First-principles data

crystal; space group; system; measured; theory; remark; cell volume per atom [Å³/atom]
Mn4GdP12; Im-3; -; -; PBE+U; -; 15
Pb3La5; P63/mcm; -; -; GGA-PBE; -; 36
AlGaMg3O6; R3m; -; -; GGA-PBE; -; 11
ZnS; P3m1; -; ZnS (8-layer polytype, P63mc): volume = 19.71 Å³/atom (diffraction); Stillinger-Weber (force field); -; 20
GaTa; Cmmm; -; -; MACE-MPA-0 (machine-learned potential); -; 17
In4NAs3; Amm2; -; -; LDA; -; 24
Zn4TeSSe2; P3m1; +1% (0001) biaxial strain; -; LDA; -; 22
Al3P2As; I-4m2; -; -; PBE+D4; -; 21
In2SrAs2; P63/mmc; -3.6% [11-20] uniaxial strain; -; GGA-PBEsol; -; 27
InLiOTe; Pmm2; -1.5% (001) biaxial strain; -; GGA-PBEsol; -; 21
Ni3Co2Si10; Immm; +3% [100] uniaxial strain; -; SevenNet-l3i5 (machine-learned potential); -; 13
MoTiN2; P4/mmm; -; -; PET-OMAD-S (machine-learned potential); -; 10
Ag2I3; R-3c; -; -; GFN1-xTB (tight binding); -; 32
Ge2SiC; Cm; -; -; GGA-PBE; -; 17
AlCu2Co; Cmmm; -; -; SevenNet-l3i5 (machine-learned potential); -; 12
NbTaAg2O6; R3; -; -; GGA-PBE; -; 13
Zr4O7Te; Pmm2; -; -; GGA-PBEsol; -; 14
Pb3CuZr5; P63/mcm; -; -; EAM (force field); doubtful: it relaxed to a cell whose proportions differ from the given one's by over 8%; 26
NbScBa2O6; P4/mmm; +0.5% [110] uniaxial strain; -; r²SCAN; -; 14
seifertite (SiO2); Pbcn; 8 GPa; SiO2 (P3121) at ambient pressure: volume = 12.56 Å³/atom (diffraction); non-SCC DFTB (tight binding); -; 7
CSi2; P-3m1; -; -; revPBE; -; 16
face-centered cubic Pd; -; -; volume = 14.71 Å³/atom (diffraction); r²SCAN; -; 15
SnTe; Cmcm; -; SnTe (Fm-3m): volume = 31.11 Å³/atom (diffraction); optB88-vdW; -; 35
Cd2SiGeAs4; I-4; -; -; PET-OMat-S (machine-learned potential); -; 26